First-principles data

Crystal & Symmetry & System & measured & Method & Remark & Bulk modulus K [GPa] \\
\hline
orthorhombic Au2Ag3 & Immm & - & - & PET-OMAD-S (machine-learned potential) & - & 131 \\
In2SnS & P1 & - & - & SevenNet-0 (machine-learned potential) & - & 22 \\
orthorhombic Pt5Al & Cmmm & - & - & DFT-PBEsol & - & 263 \\
cubic Ru2FeAl & Fm-3m & - & - & DFT-PBEsol & not the ground state & 239 \\
monoclinic Co4Ni3Al & P2/m & - & - & MACE-MPA-0 (machine-learned potential) & - & 190 \\
monoclinic ordered Mg0.25Cd0.25Zn0.5O & Pm & - & - & DFT-PBEsol & - & 125 \\
hexagonal SrOs2O6 & P6_3/mcm & - & - & DFT (r2SCAN) & - & 104 \\
MgHgMn2Te4 & R3m & - & - & hybrid DFT (HSE06) & not the ground state & 40 \\
TiNbRh6Ga4 & Cmmm & - & - & DFT-PBEsol & - & 221 \\
cubic Cr4AgHgSe8 & F-43m & - & - & DFT-PBEsol & - & 77 \\
tetragonal CoNi5In2 & I4/mmm & - & - & DFT-PBEsol & - & 178 \\
hexagonal RbPbBi & P6_3mc & - & - & SevenNet-0 (machine-learned potential) & - & 10 \\
orthorhombic ordered Mg0.2Zn0.8O & Immm & - & - & rigid-ion Morse (force field) & - & 186 \\
tetragonal BaSr4Y4 & I4/mmm & - & - & SevenNet-l3i5 (machine-learned potential) & - & 20 \\
2H-niobium(IV) sulfide & - & initial structure trigonal prismatic 2H & NbS2 (3-layer polytype, R3m): bulk modulus 57 GPa (powder X-ray diffraction in a diamond anvil cell to 14 GPa) & HSE06+D3(BJ) & - & 66 \\
Eu & P63/mmc & - & Eu (Im-3m): bulk modulus 8.3 GPa & SevenNet-l3i5 (machine-learned potential) & - & 16 \\
orthorhombic YPS & Pnma & - & - & DFT-PBEsol & - & 96 \\
rhombohedral COS (carbonyl sulphide) & R3m & - & - & DFT (LDA) & - & 12 \\
triclinic IFCl2 & P-1 & - & - & PET-MAD-S 1.6+D3(BJ) (machine-learned potential) & - & 11 \\
Sc4InSnC2 & P-6m2 & on the lattice of Ti4InSnC2 & - & PET-OMAD-S (machine-learned potential) & - & 188 \\
orthorhombic Fe2Ni & Immm & - & Fe2Ni (alloy, Fm-3m): bulk modulus 101.6 GPa (298 K, adiabatic) & DFT (r2SCAN) & doubtful: it relaxed to a cell whose proportions differ from the given one's by over 8% & 186 \\
cubic TaTiW2 & Fm-3m & - & - & PET-MAD-S 1.6 (machine-learned potential) & - & 197 \\
orthorhombic Li2InBS4 & Aem2 & - & - & PET-MAD-S 1.6 (machine-learned potential) & - & 47 \\
orthorhombic CO2 (carbon dioxide) & Cmce & - & CO2 (I, Pa-3): bulk modulus 6 GPa (high-pressure phase, zero-pressure value) & BEEF-vdW & - & 10 \\
orthorhombic palladium monosilicide & - & - & - & PET-OMat-S (machine-learned potential) & - & 143 \\
tetragonal ordered Ga0.2Al0.8P0.4As0.6 & I-4m2 & - & - & SG4 & - & 78 \\
rhombohedral Cd2In3MnS8 & R-3m & - & - & SevenNet-l3i5 (machine-learned potential) & - & 62 \\
CaCdAl4Ge2 & R-3m & - & - & PET-OMat-S (machine-learned potential) & - & 49 \\
tetragonal VRuCoCd & P4mm & - & - & DFT (r2SCAN) & - & 181 \\
rhombohedral Ga3N2As & R32 & - & - & rVV10 & - & 39 \\
orthorhombic Ta2NbW5 & Cmmm & - & - & DFT-PBEsol & - & 277 \\
orthorhombic Sc4SiPS2 & Cccm & - & - & PET-OMat-S (machine-learned potential) & - & 93 \\